We ran HSE12 on a Zr substitutional on Ti (Zr_Ti) in titanium(IV) oxide-II (1 of 16 replaced) and found that its calculated widest gap near the Fermi level is 4.842 eV and its calculated gap between filled and empty levels is 4.842 eV. In experiments on TiO2 (Pbcn), the band gap is 3.18 eV (powder, nanostructure, valence-loss EELS and UV-VIS diffuse reflectance).
We ran LDA on Sn substituting for Ge in Ge2As2Te5 in P-3m1 (25% Sn) and found that its calculated widest gap near the Fermi level is 0.242 eV and its calculated gap between filled and empty levels is 0.242 eV.
We ran HISS on monoclinic Pb2HfTiO6 in Cm and found that its calculated widest gap near the Fermi level is 4.370 eV and its calculated gap between filled and empty levels is 4.370 eV.
When a La substitutional on Sc (La_Sc) in monoclinic ScSb3S6 in P21/m (1 of 4 replaced) is calculated with r2SCAN+D3(BJ), the calculated widest gap near the Fermi level is 1.062 eV and the calculated gap between filled and empty levels is 1.062 eV.
When triclinic AlZn7S5Te3 in P1 (middle impurity pair) is calculated with AM05, the calculated widest gap near the Fermi level is 0.803 eV and the calculated gap between filled and empty levels is 0.000 eV.
We ran r2SCAN+D3(BJ) on trigonal GaAl5As5Sb in P3m1 and found that its calculated widest gap near the Fermi level is 0.654 eV and its calculated gap between filled and empty levels is 0.654 eV.
We ran HSE06 on a neutral Al-on-Ga antisite in Sc3GaAl2N6 in P-3m1 (48-atom cell) and found that its calculated widest gap near the Fermi level is 2.070 eV and its calculated gap between filled and empty levels is 2.070 eV.
When a neutral missing As atom (v_As) (site 3 of 3) in monoclinic In5Ga2P4As3 in Cm (42-atom supercell) is calculated with HSE06, the calculated widest gap near the Fermi level is 0.241 eV and the calculated gap between filled and empty levels is 0.000 eV.
We ran HSE06 on a neutral missing Sb atom (v_Sb) in rhombohedral CsK2Cu3Sb2 in R-3m (32-atom supercell) and found that its calculated widest gap near the Fermi level is 1.197 eV, its calculated gap between filled and empty levels is 0.000 eV and its largest spin moment on one atom is 0.028 μB.
We ran r2SCAN+rVV10 on chalcopyrite zinc germanium diphosphide in I-42d and found that its calculated widest gap near the Fermi level is 1.379 eV and its calculated gap between filled and empty levels is 1.379 eV. When it is measured, the band gap is 2.2 eV (chalcopyrite, 298 K).
We ran r2SCAN on monoclinic Mg2Zn6S7Se in Pm and found that its calculated widest gap near the Fermi level is 2.687 eV and its calculated gap between filled and empty levels is 2.687 eV.
We ran HISS on a neutral missing C atom (v_C) in a sheet of CBiO3 (40-atom supercell) (remark: doubtful) and found that its calculated widest gap near the Fermi level is 2.114 eV.
We ran HSE06 on Cd8SeTe7 in P3m1 and found that its calculated widest gap near the Fermi level is 1.310 eV and its calculated gap between filled and empty levels is 1.310 eV.
When a neutral P vacancy (site 2 of 4) in GaAl5P6 in R3 (48-atom cell) is calculated with GW (G0W0@r2SCAN), the calculated widest gap near the Fermi level is 1.413 eV and the calculated gap between filled and empty levels is 0.700 eV.
We ran HLE16 on an O substitutional on N (O_N) (next to 4 Ga and 2 Sc) in monoclinic Sc2Ga2AlN5 in C2/m (1 of 15 replaced) and found that its calculated widest gap near the Fermi level is 1.865 eV and its calculated gap between filled and empty levels is 0.000 eV.
We ran PBEsol on monoclinic CdHg4As2I4 in P21 and found that its calculated widest gap near the Fermi level is 0.684 eV and its calculated gap between filled and empty levels is 0.684 eV.